Computed values

DFT (LDA) run on monoclinic hafnium tantalum vanadium carbide HfTaVC2 (space group C2) finished: density of states within about 0.4 eV of the Fermi energy = 0.370 states/eV per atom
SevenNet-0 (machine-learned potential) run on rhombohedral KNO3 (nitrate of potash) (space group R32) finished: atomic volume = 18 Å3/atom; vs measured: KNO3 (R3m): volume = 15.04 Å³/atom (123 K, diffraction)
DFT-r2SCAN run on orthorhombic intermetallic Hf2PtAu (space group Cmmm) finished: density of states within about 0.2 eV of the Fermi energy = 0.805 states/eV per atom, mean carrier speed at the Fermi energy = 4.902 10⁵ m/s, orientationally averaged unscreened plasma frequency = 5.803 eV, (ρλ)_avg over directions = 8.302 10⁻¹⁶ Ω m²
DFT-PBEsol run on MoPtAl2 (space group P4/mmm) (remark: doubtful: differences from other cells or methods may come from unequal k-meshes, smearings or other settings) finished: Voigt–Reuss–Hill shear modulus = 67.08 GPa, VRH Young's modulus = 180.5 GPa, C11 = 281.0 GPa, C12 = 134.9 GPa, C13 = 180.9 GPa, C33 = 204.0 GPa
DFT-r2SCAN run on rhombohedral Ga5NAs4 (space group R3m) finished: formation energy per atom = -0.3 eV atom⁻¹
PET-OMAD-S (machine-learned potential) run on MgCdZnTe3 (space group Cm) finished: lowest zone-centre optic mode frequency (negative when imaginary) = 40.88 cm^-1, direction-averaged lattice contribution to the thermal conductivity at 300 K = 5.206 W/(m·K), orientation-averaged phonon thermal conductivity at 300 K for isotopically pure material = 5.314 W/(m·K)
GW (G0W0@HSE06) run on kesterite Ag2ZnSnTe4, (001)-plane biaxial strain: +1.5% finished: calculated bandgap energy = 0.9 eV
EV93 run on monoclinic magnesium cadmium zinc selenide Mg2CdZnSe4 (space group Cm) finished: hole effective mass (harmonic mean over directions) = 0.506 mₑ
DFT-HSE06 run on rhombohedral intermetallic IrCu (space group R-3m) finished: calculated bandgap energy = 0.0 eV
HISS+SOC run on trigonal strontium silver selenide SrAg2Se2 (space group P-3m1) finished: atomic volume = 25 Å3/atom
PET-MAD-S 1.6 (machine-learned potential) run on trigonal rubidium zinc bismuth fluoride RbZnBiF6 (space group P312) finished: formation energy per atom = -2.7 eV atom⁻¹
DFT-PBEsol run on InGa2PSb2 (space group I-4m2), on the lattice of InGa2PAs2 (remark: doubtful: the gap is so narrow that the bands may be crossed or inverted) finished: calculated smallest direct gap = 0.082 eV
PBEsol on HSE06 bands + spin-orbit coupling run on ZnSiN2 (space group R3m), at 20 GPa (remark: doubtful) finished: 300 K hole mobility μp, avg. over crystal directions = 58.88 cm²/(V s), mobility of holes parallel to the basal plane at T = 300 K = 80.44 cm²/(V s), hole drift mobility μp (∥ c, T = 300 K) = 15.77 cm²/(V s)
DFT-r2SCAN run on CoAl2 (space group Fm-3m) finished: a = 5.607 Å, density = 4.253 g/cm3, avg. NN distance rNN = 2.428 Å, average bond length from Al to its 4 closest atoms = 2.428 Å
LDA+U run on trigonal magnesium cadmium sulfide MgCd2S3 (space group P-3m1) (remark: without LO-TO splitting) finished: ω_max(Γ) = 321 cm^-1
DFT-PBEsol run on Cd2ZrO4 (space group Imma) finished: polycrystalline transverse sound velocity = 2.414 km s⁻¹, Debye temperature from elastic constants = 335.4 K
mBJ run on tetragonal rubidium lithium copper sulfide RbLi2CuS2 (space group I4/mmm) finished: electron band mass = 0.71 mₑ
r²SCAN+D3(BJ)-ATM run on Y3Bi5O4 (space group C2) finished: atomic volume = 24 Å3/atom
PET-OMat-S (machine-learned potential) run on cubic cobalt palladium nitride Co3PdN (space group Pm-3m) finished: lowest zone-centre optic mode frequency (negative when imaginary) = 116.6 cm^-1
HSEsol run on orthorhombic intermetallic WMoPt2Al4 (space group Pmmm) finished: atomic volume = 15 Å3/atom
PET-MAD-S 1.6 (machine-learned potential) run on tetragonal scandium arsenide Sc2As (space group P4/nmm) finished: formation energy per atom = -1.1 eV atom⁻¹
DFT-HSE06 run on ScRhCoCd (space group Imm2) finished: calculated bandgap energy = 0.0 eV
DFT-PBEsol run on tetragonal AcSBr (space group P4/nmm), under uniaxial strain of -1.2% in the [001] direction finished: lowest zone-centre optic mode frequency (negative when imaginary) = 63.33 cm^-1, average electronic part of the relative permittivity = 5.055, directionally averaged long-wavelength refractive index = 2.248, birefringence n∥ − n⊥ relative to the optic axis = -0.102
DFT-r2SCAN run on trigonal barium zinc hydride Ba2ZnH6 (space group P-3m1), (0001)-plane biaxial strain: -1.2% finished: strain-induced change in total energy = 1.410 meV per atom, mean biaxial stress (tension positive) = -1.429 GPa